Computed values

compound  space group  case  experimental value  method  remark  ΔHf [eV per atom]
BiCuTi  P6_3/mmc, #194  -  -  DFT-PBEsol  -  0.06
Pb2SnNb3O9  P4/mmm  -  -  MACE-MPA-0 (machine-learned potential)  -  -2.04
InAgK2Cl6  Fm-3m, #225  -  -  DFT (LDA)  -  -1.48
CdGe2HfO5  P3m1, #156  -  -  DFT-PBE  doubtful: it includes the strain energy of another functional's geometry  -1.51
BaGeO2S  P4/mmm, #123  -  -  MACE-MPA-0 (machine-learned potential)  -  -1.54
PbZrBa2O6  I4/m, #87  -  -  MACE-MPA-0 (machine-learned potential)  -  -2.63
PbZnSTe  R3m  -  -  DFT-PBEsol  -  -0.33
BaCaHf2O6  Pm  -  -  DFT (LDA)  -  -3.73
AlInScN3  I4mm, #107  -  -  DFT-PBEsol  -  -0.97
Cu2BaSe2  I4/mmm, #139  -  -  DFT-PBEsol  -  -0.90
Pb2InV11Mg15  Cm, #8  -  -  DFT-PBE  -  0.32
SnPdAg2  Pmmn, #59  -  -  DFT-PBEsol  -  -0.22
SiPSe3  P2_1/c, #14  -  -  PET-OMAD-S (machine-learned potential)  -  -0.03
Mg2HfSiO6  R3  -  -  DFT (LDA)  doubtful: it includes the strain energy of another functional's geometry  -3.23
RbSbCrO4  R-3, #148  -  -  PBE+U  -  -1.98
Ti2Pb3SiO9  P4/mmm, #123  -  -  DFT-PBEsol  -  -2.26
Pd2CoSi6  I4/mmm, #139  -  -  SCAN  doubtful: it includes the strain energy of another functional's geometry  -0.29
Ta3SbO10  Pm, #6  -  -  DFT-PBE  -  -2.44
cotunnite-type CaH2  Pnma  -  formation enthalpy -181.5 kJ/mol, or -0.627 eV/atom (orthorhombic)  PW91  -  -0.69
TiHfO4  Pmmm, #47  -  TiHfO4 (orthorhombic alpha-PbO2 type, disordered, Pbcn): formation enthalpy -2034 kJ/mol (powder, 298 K, oxide-melt solution calorimetry with tabulated oxide enthalpies)  LAK  doubtful: it includes the strain energy of another functional's geometry  -3.62
I-AuBr  I41/amd  -  AuBr (phase not stated): formation enthalpy -14 kJ/mol (298 K)  MACE-MPA-0 (machine-learned potential)  doubtful: it includes the strain energy of another functional's geometry  -0.22
Zn3EuSi3  P6_3/mmc, #194  -  -  PBE+U  -  0.09
Zn2MgO3  Cmc2_1, #36  Cmc21 chemical order, 33% hetero-pairs  -  DFT-PBEsol  doubtful: it includes the strain energy of another functional's geometry  -1.87
MoSeTe  P3m1, #156  P3m1 chemical order, 14% hetero-pairs  -  DFT-r2SCAN  doubtful: it includes the strain energy of another functional's geometry  -0.49